Computed values

Zr5Ni3 in #115 / r2SCAN meta-GGA / volume per atom: 17.8 Å³ per atom
Hg2Zn3SeTe4 in #8, substitutional sulfur on the tellurium site (site 3 of 4), sublattice concentration 1/12 / GGA-PBEsol / substitutional energy: -0.26 eV
ScNi2Ge2 in #139, (100)-oriented surface, t_film = 3.9 Å / vdW-DF-C09 (remark: doubtful: it includes the strain energy of another functional's geometry) / E_surf: 1.76 J m⁻²
MgTi in #129, substitutional manganese on the magnesium site, sublattice concentration 1/18 / HSE12s (remark: doubtful) / net spin magnetisation per cell: 2.048 μ_B
ζ-V4C3, (11-20)-oriented surface, t_film = 7.2 Å / HSE06 hybrid DFT / calculated energy band gap: 0.00 eV
AgSe2NbO7 in #63, substitutional gallium on the selenium site, sublattice concentration 1/8 / r²SCAN+rVV10 / net spin magnetisation per cell: 1 μ_B / maximum spin magnetic moment on a single atom: 0.309 μ_B
MgVO3 in #63, substitutional nickel on the magnesium site, sublattice concentration 1/6 / r2SCAN meta-GGA / net spin magnetisation per cell: 8 μ_B / maximum spin magnetic moment on a single atom: 1.643 μ_B
In3NPSb in #8 / HSEsol / volume per atom: 24.0 Å³ per atom
Zr6SiSb2 in #157, substitutional tantalum on the zirconium site (12-fold site), sublattice concentration 1/18 / SCAN+rVV10 (remark: doubtful: it includes the strain energy of another functional's geometry) / substitutional energy: 1.03 eV
VB3 in #166, neutral native boron interstitial, calculated in a cell of 32 atoms / r²SCAN+rVV10 / D(E) averaged from about 0.4 eV below to about 0.4 eV above EF: 0.214 states/eV per atom
HfTiNiSi2 in #26 / MS-B86bl / enthalpy of formation: -0.73 eV per atom
Y2SiMoO8 in C2, neutral Y vacancy (site 2 of 2), 24-atom cell / HLE16 / net spin magnetisation per cell: 3.001 μ_B / maximum spin magnetic moment on a single atom: 0.717 μ_B
MnPd6Bi in #123 / PBEsol+DMFT / largest local d moment surviving at long times in the paramagnet: 4.218 μ_B / maximum equal-time d-shell moment: 4.285 μ_B
TiWCr2N2 in #99, (110)-oriented surface, t_film = 8.3 Å / HSE12+SOC (remark: doubtful: it includes the strain energy of another functional's geometry) / E_surf: 2.14 J m⁻²
arsenic dioxide in #62, nanosheet, layer number N = 1 / DFT-LDA / electron affinity (EA): 5.01 eV
Ti2NbRu6Al3 in P-3m1 / r2SCAN meta-GGA / D(E) averaged from about 0.4 eV below to about 0.4 eV above EF: 0.688 states/eV per atom
Al2PSb in #160, (11-20)-oriented surface, t_film = 8.2 Å / r2SCAN meta-GGA / ionization energy: 5.34 eV
stannite copper cadmium tin selenide, substitutional germanium on the selenium site, sublattice concentration 1/16 / HSE06 hybrid DFT (remark: doubtful: it includes the strain energy of another functional's geometry) / substitutional energy: 2.87 eV
Ti4WRu3 in #123 / r²SCAN+rVV10 / D(E) averaged from about 0.2 eV below to about 0.2 eV above EF: 0.493 states/eV per atom
LaIrAl in #189 / GGA-PBEsol / lowest q = 0 optical phonon frequency ν_opt (minus sign if imaginary): 68.21 cm⁻¹
HgCrF6 in R-3 / B1WC / calculated energy separation between the highest filled and lowest empty states: 2.253 eV / maximum spin magnetic moment on a single atom: 1.906 μ_B
tetragonal zircon bismuth orthovanadate / HSE06 hybrid DFT / calculated energy band gap: 3.85 eV
Ga7AlTe4Se4 in #156, neutral missing gallium atom (site 3 of 7), calculated in a cell of 48 atoms / HSE06+D3(BJ) / calculated largest gap near EF: 0.418 eV / calculated energy separation between the highest filled and lowest empty states: 0.000 eV
Ti2Mn2Rh2GaAl in #115, neutral aluminum-on-gallium antisite defect, 32-atom host supercell, chemical potentials taken from the elemental phases / N12 (remark: doubtful: it includes the strain energy of another functional's geometry) / formation energy E_f: -0.16 eV
CoCu3 in #187 / r2SCAN meta-GGA / elastic tensor component C12: 154.3 GPa / elastic tensor component C13: 95.41 GPa / elastic tensor component C33: 299.0 GPa / elastic tensor component C44: 50.62 GPa / maximum spin magnetic moment on a single atom: 1.922 μ_B / Poisson's ratio (Hill): 0.336
MoSSe in Pnnm / HISS+SOC / calculated energy band gap: 1.56 eV [measured: MoSSe (P3m1): optical gap 1.68 eV (film, 1 layer, photoluminescence)]
MgCuAgTiS4 in #82 / HSE06 hybrid DFT / calculated energy band gap: 2.19 eV
In3Al2P2As3 in #44, neutral arsenic-on-aluminum antisite defect (next to 4 As), 30-atom host supercell, chemical potentials taken from the elemental phases / GGA-PBEsol / formation energy E_f: 2.15 eV
MgLa3Al in Cmcm, (001) surface, 10.9 Å film / GGA-PBEsol / D(E) averaged from about 0.2 eV below to about 0.2 eV above EF: 1.060 states/eV per atom
Si3Ge2Sn in #8 / rVV10 / calculated energy separation between the highest filled and lowest empty states: 0.021 eV
Y2Ir3Rh in #166 / MACE-MPA-0 (machine-learned potential) / enthalpy of formation: -0.79 eV per atom
Cs2CdPb in #63 / HSE06 hybrid DFT / lattice constant a: 12.24 Å / cell parameter along the b axis: 8.955 Å / unit-cell parameter c: 7.171 Å